Calculated properties

zircon-type gadolinium vanadate | HSE | calculated least direct gap: 4.52 eV | calculated band gap with spin-orbit coupling: 4.52 eV
Sr2MgTeO6 in C2/m, monoclinic | HSE | calculated least direct gap: 4.58 eV
silver metasilicate (Ag2SiO3) in P212121, orthorhombic | HSE | calculated least direct gap: 2.02 eV
Ba2CaP2 in Cmcm, orthorhombic | HSE | calculated least direct gap: 1.36 eV | calculated band gap with spin-orbit coupling: 1.36 eV
wurtzite AlN in P63mc | HSE | calculated least direct gap: 5.60 eV [lab value: band gap = 6.2 eV (wurtzite, 298 K)]
zinc monoarsenide (ZnAs) in Pbca, orthorhombic | HSE | calculated least direct gap: 1.39 eV | calculated band gap with spin-orbit coupling: 0.90 eV [lab value: band gap = 0.9 eV (diffuse reflectance)]
α-bismuth niobate | r²SCAN | calculated least direct gap: 3.54 eV [lab value: BiNbO4 (P-1): optical gap = 3.36 eV (at an unstated temperature, by diffuse reflectance, on a polycrystal)]
Mg2ZnS3 in Cmc21 | HSE | calculated least direct gap: 4.23 eV
LiGeTe2 in P-1 | HSE | calculated least direct gap: 1.25 eV | calculated band gap with spin-orbit coupling: 1.04 eV
Ba3Lu4O9 in R32, rhombohedral | r²SCAN | calculated least direct gap: 3.60 eV [lab value: Ba3Lu4O9 (R3): band gap = 5.64 eV (powder, diffuse reflectance)]
ordered GeTe0.8Se0.2 in I4/mmm, tetragonal | HSE | calculated least direct gap: 0.36 eV | calculated band gap with spin-orbit coupling: 0.21 eV
ordered In0.25Al0.75P in P-43m, cubic | HSE | calculated least direct gap: 2.40 eV | calculated band gap with spin-orbit coupling: 2.35 eV
Ca2SF2 in P-3m1, trigonal | HSE | calculated least direct gap: 4.80 eV
chalcopyrite zinc germanium arsenide in I-42d, tetragonal | HSE | calculated least direct gap: 1.04 eV | calculated band gap with spin-orbit coupling: 0.95 eV [lab value: band gap = 1.15 eV (chalcopyrite, at Γ), band gap = 1.15 eV (chalcopyrite, 300 K)]
YMoN3 in C2/c, monoclinic | HSE | calculated least direct gap: 3.20 eV
InAl2N3 in Cmc21, orthorhombic | HSE | calculated least direct gap: 3.51 eV | calculated band gap with spin-orbit coupling: 3.50 eV
MgCd2ZnTe4 in I-4, tetragonal | HSE | calculated least direct gap: 2.08 eV
double perovskite Gd2ZnTiO6 | HSE | calculated least direct gap: 4.80 eV | calculated band gap with spin-orbit coupling: 4.79 eV [lab value: band gap = 3.8 eV (powder, diffuse reflectance)]
strontium zinc oxide (SrZnO2) in P3121, trigonal | r²SCAN | calculated least direct gap: 2.75 eV [lab value: SrZnO2 (Pnma): band gap = 3.95 eV (nanostructure, optical absorption edge)]
ordered Ta0.5Nb0.5O2 in I41, tetragonal | r²SCAN | calculated least direct gap: 0.76 eV
La2ZrO5 in Pnma, orthorhombic | HSE | calculated least direct gap: 5.21 eV
HfSi2O6 in C2/c, monoclinic | HSE | calculated least direct gap: 7.52 eV
LiGeS2 in P-1, triclinic | HSE | calculated least direct gap: 2.98 eV | calculated band gap with spin-orbit coupling: 2.98 eV
NaCa4B3N6 in Im-3m | r²SCAN | calculated least direct gap: 3.30 eV
β-quartz-type aluminium arsenate | r²SCAN | calculated least direct gap: 4.91 eV
InGa4As4P in R3m, rhombohedral | HSE | calculated least direct gap: 1.31 eV
Hf3SnO8 in P1, triclinic | HSE | calculated least direct gap: 5.37 eV | calculated band gap with spin-orbit coupling: 5.34 eV
AsTeSe2 in P1 | HSE | calculated least direct gap: 1.58 eV
cubic SrTiO3 in Pm-3m | HSE | calculated least direct gap: 3.71 eV | calculated band gap with spin-orbit coupling: 3.32 eV [lab value: smallest direct gap = 3.74 eV (photoelectrolysis quantum efficiency), band gap = 3.2 eV (cubic perovskite)]
barium zincate (BaZnO2) in P3121, trigonal | HSE | calculated least direct gap: 3.96 eV | calculated band gap with spin-orbit coupling: 3.94 eV
Y3NbO7 in C2221 | HSE | calculated least direct gap: 4.66 eV | calculated band gap with spin-orbit coupling: 4.41 eV
zinc succinate (ZnH4C4O4) in C2/c, monoclinic | r²SCAN+rVV10 | calculated least direct gap: 5.39 eV